Calculated properties

r2SCAN+rVV10, against HSE06's band edges predicts that F_i in Sb2Te3 (C2/m) has a donor ionisation energy (E_C − E_D) of 0.47 eV, an acceptor level above the VBM of 0.05 eV and a deepest defect level measured from the nearest band edge of 0.05 eV. r2SCAN+rVV10 gives Y3Ag2Zn9 (Immm) a density of 7.18 g cm⁻³, an energy above the lowest-energy combination of other phases of 7 meV/atom, an E_coh of 2.82 eV per atom and a D(E_F) of 0.42 per eV per atom. rev-vdW-DF2 gives Ba4InO (Cmcm) (remark: the magnetic order is undecided) a largest atom-resolved magnetic moment of 0.05 μ_B, a magnetisation μ_0M of 0.06 T and a spin polarization ratio at the Fermi energy (absolute value) of 28 %. DFT (r2SCAN) gives Sc3Te2Se2 (C2/m) a modulus of elasticity in shear of 36 GPa and a Young's modulus of 88 GPa. r2SCAN+rVV10 predicts that Zn2AsN3 (Cmc21) has a density of 6.02 g cm⁻³, an energy above the lowest-energy combination of other phases of -41 meV/atom and an E_coh of 3.62 eV per atom. DFT (r2SCAN) gives the (100) surface of MgZn2O3 (Imm2) a surface energy per unit area of 1.3 J/m². DFT (PBEsol) gives the hafnium copper germanide HfCuGe (I4/mmm) a magnetic moment of 0.0 μB per atom. DFT (r2SCAN) predicts that LaP3O9 (C2221) has an atomic volume of 14 Å3/atom. In experiments on LaP3O9 (C2221), the volume is 13.90 Å³/atom (diffraction).